First-principles data

Within r2SCAN, the point defect Lu_W in wolframite-type MgWO4 (substitution level 1/8) is found to have a calculated width of the largest electronic gap close to E_F of 2.466 eV and a calculated gap between the highest occupied and lowest unoccupied levels of 0.423 eV. Measurements on undoped MgWO4 (wolframite, monoclinic, P2/c) find a band gap of 4.06 eV.
Within HSE06, a neutral Cs vacancy in Cs2KMoF6 in Fm-3m (30-atom cell) is found to have a calculated width of the largest electronic gap close to E_F of 3.950 eV, a calculated gap between the highest occupied and lowest unoccupied levels of 0.000 eV, a total spin moment per cell of 8 Bohr magnetons and a largest atomic spin magnetic moment of 1.988 Bohr magnetons.